DFT results

At the r2SCAN+rVV10 level, UAs2 (uranium diarsenide) (space group P4/nmm, tetragonal) shows a cell volume per atom of 22 A^3/atom. In the lab, UAs2 (P4/nmm) shows a volume of 21.15 Å³/atom (diffraction).
According to revTPSS, defect chalcopyrite HgGa2S4 (space group I-4) has a cell volume per atom of 23 A^3/atom. In experiments on it, the volume is 22.21 Å³/atom (diffraction).
According to PBE+D3, Zr5Sn3 (space group P63/mcm, hexagonal) has a cell volume per atom of 22 A^3/atom.
At the rVV10 level, antifluorite Rb2S (space group Fm-3m) shows a cell volume per atom of 39 A^3/atom. In experiments on Rb2S (Fm-3m), the volume is 37.31 Å³/atom (diffraction).
At the optB86b-vdW level, α-anhydrous borax shows a cell volume per atom of 11 A^3/atom. In experiments on it, the volume is 10.13 Å³/atom (diffraction).
At the rVV10 level, sulvanite-type copper niobium selenide shows a cell volume per atom of 23 A^3/atom.
According to revTPSS, CuCd(SeO3)2 (space group P21/c, monoclinic) has a cell volume per atom of 14 A^3/atom. Measurements on it find a volume of 14.13 Å³/atom (293 K, diffraction).
At the r2SCAN+rVV10 level, Rb4Ge(P2Se6)2 (space group Pca21, orthorhombic) shows a cell volume per atom of 30 A^3/atom. In experiments on it, the volume is 30.18 Å³/atom (293 K, diffraction).
According to optB88-vdW, AgBiP2Se6 (space group R-3, rhombohedral) has a cell volume per atom of 26 A^3/atom. In the lab, it shows a volume of 25.30 Å³/atom (293 K, diffraction).
According to PBE0, CeCo3B2 (space group P6/mmm) has a cell volume per atom of 12 A^3/atom. When it is measured, the volume is 11.23 Å³/atom (diffraction).
According to rev-vdW-DF2, δ-NaAsSe2 has a cell volume per atom of 26 A^3/atom. When NaAsSe2 (Pbca) is measured, the volume is 26.13 Å³/atom (diffraction).
At the SCAN level, Na2Ta4O11 (space group R-3c, rhombohedral) shows a cell volume per atom of 12 A^3/atom. Experimentally, Na2Ta4O11 (R-3c) has a volume of 11.92 Å³/atom (293 K, diffraction).